Calculations on a nanosheet of ordered Cd₀.₅Zn₀.₅Cl₂ (biaxial in-plane strain ε = +2.4%) with DFT (PBE) yield an average electron effective mass of 0.46 m0.
With rVV10, we obtain for AuB₂C₂In [P3̄m1, #164] (using the InHgB₂C₂ cell parameters) a mean NN distance of 2.034 Å and a ⟨d⟩ from the Au site to its 6 NNs of 2.832 Å.
With DFT (PBEsol), we obtain for 3R-copper indium oxide ((0001) plane strained biaxially by -2%) an average volume per atom of 13.3 Å3/atom. Experiment gives unstrained CuInO2 (R-3m) a volume of 13.60 Å³/atom (diffraction).
Calculations on a sheet of InGe2SbS5 (+2.4% biaxial strain in its plane) with DFT (r2SCAN) yield an average electron effective mass of 0.30 m0.
Calculations on ordered Zr₀.₅Hf₀.₅O₂ [P4̄m2, #115] ((001) in-plane biaxial strain of +2%, no out-of-plane cell relaxation) with DFT (PBEsol) yield a computed energy band gap of 3.87 eV.
With MACE-MPA-0 (machine-learned potential), we obtain for KLaO₆Ru₂ [Amm2, #38] (remark: without LO-TO splitting) a highest optical phonon frequency at Γ of 580 1/cm.
Calculations on rutile tin(IV) oxide with DFT (PBE) (remark: without LO-TO splitting) yield a highest optical phonon frequency at Γ of 706 1/cm. As measured, it has a highest zone-centre phonon of 781 cm⁻¹ (Raman).
Calculations on Au4AlGa3O8 [P-3m1] with DFT (PBE) (remark: doubtful) yield a density of states within about 0.4 eV of the Fermi energy of 0.054 states/eV per atom.
With LAK, we obtain for FeCoB [Cm] (+1.6% uniaxial strain along [010]) a density of states within about 0.4 eV of the Fermi energy of 0.471 states/eV per atom, a spin polarisation near the Fermi level of -51.75 % and a highest spin magnetic moment among all atomic sites of 2.646 Bohr magnetons.
Calculations on paraelectric lithium metaniobate with RPBE yield a computed energy band gap of 2.54 eV. Experimentally, LiNbO3 (R3c) has a band gap of 3.76 eV (powder, diffuse reflectance).
With DFT (LDA), we obtain for BaBr₄Sn [P4/nmm, #129] an average electron effective mass of 0.55 m0.
With DFT (PBE), we obtain for K2PtBr4 [P4/mmm] (remark: without LO-TO splitting) a highest optical phonon frequency at Γ of 220 1/cm. Experiment gives it a highest zone-centre phonon of 232 cm⁻¹ (vibrational spectroscopy).
With DFT (LDA), we obtain for ordered In₀.₇₅Ga₀.₂₅Se [Pm, #6] (remark: doubtful: the gap is so narrow that the bands may be inverted) an average electron effective mass of 0.06 m0.
With DFT (PBE), we obtain for B20 cobalt monosilicide [P2₁3, #198] ((111) plane strained biaxially by +1%) (remark: without LO-TO splitting) a highest optical phonon frequency at Γ of 421 1/cm. Experiment gives unstrained CoSi (P213) a highest zone-centre phonon of 420 cm⁻¹ (single crystal, infrared reflectivity).
With SevenNet-0 (machine-learned potential), we obtain for C₆MoTa₅ [C2/m, #12] (sheared by +5.4% between the [010] and [001] axes) a strain-induced change in total energy of 11.53 meV/atom and a shear stress σ_s of 6.230 GPa.
Calculations on hexagonal LaH3O3 [P63/m] with DFT (PBE) yield a formation energy per atom of -1.95 eV/atom. In the lab, it shows a formation enthalpy of -1410 kJ/mol (298.15 K).
Calculations on NbO₈VW [Cm, #8] with DFT (r2SCAN) (remark: doubtful: it includes the strain energy of another functional's geometry) yield a formation energy per atom of -2.55 eV/atom.
With DFT (PBEsol), we obtain for Ca₃O₂Se [I4/mmm, #139] a formation energy per atom of -2.38 eV/atom.
Calculations on HfO2 [Pca21] (+2% biaxial strain in the (001) plane, other dimensions held) with DFT (PBE) yield an average electron effective mass of 1.86 m0.
With DFT (PBEsol), we obtain for CsCl-type CdTm a density of states within about 0.2 eV of the Fermi energy of 4.231 states/eV per atom, an average Fermi velocity of 0.901 10⁵ m/s, a spin polarisation near the Fermi level of -85.17 % and a highest spin magnetic moment among all atomic sites of 1.281 Bohr magnetons.
With DFT (LDA), we obtain for HgPbSTe [R3m, #160] a Θ_D (elastic) of 165.0 K.
With PET-MAD-S 1.6+D3(BJ) (machine-learned potential), we obtain for S₆Se₂Sn₃Ti [Cm, #8] ((001) plane strained biaxially by +1.2%) a strain-induced change in total energy of 2.113 meV/atom and an average of the two in-plane principal stresses (tension taken as positive) of 1.200 GPa.
Calculations on cubic perovskite strontium ferrate(IV) with DFT (r2SCAN) yield a magnetic moment per atom of 0.78 μB per atom. When SrFeO3 (Pm-3m) is measured, the saturation moment per atom is 0.7 μB (in a saturating field, 4 K, pulsed-field magnetization along [111]).
With DFT (PBE), we obtain for CuMn₃Zn₄ [Im3̄m, #229] ((111) in-plane biaxial strain of -3%, no out-of-plane cell relaxation) a density of states within about 0.4 eV of the Fermi energy of 0.517 states/eV per atom, a highest spin magnetic moment among all atomic sites of 3.068 Bohr magnetons and a strain-induced change in total energy of 25.53 meV/atom.